{"formula": "H4AsF", "sg": "P63mc, no. 186", "xc": "HSE06@PBE", "calculated band gap [eV]": 5.96}
{"formula": "half-Heusler LiMgP", "sg": "F-43m", "case": "+0.5% uniaxial strain along [110]", "xc": "DFT-PBEsol", "calculated band gap [eV]": 1.38, "lab value": "unstrained LiMgP (F-43m): optical gap 2.43 eV (taken as a direct gap, at an unstated temperature)"}
{"formula": "ordered Ge1.5Si1.5N4", "sg": "C2, no. 5", "case": "+0.8% uniaxial strain along [001]", "xc": "PBE+D3(BJ)", "calculated band gap [eV]": 3.12}
{"formula": "TlIn", "sg": "R-3m, no. 166", "xc": "DFT-PBE", "volume per atom [A^3/atom]": 29.2}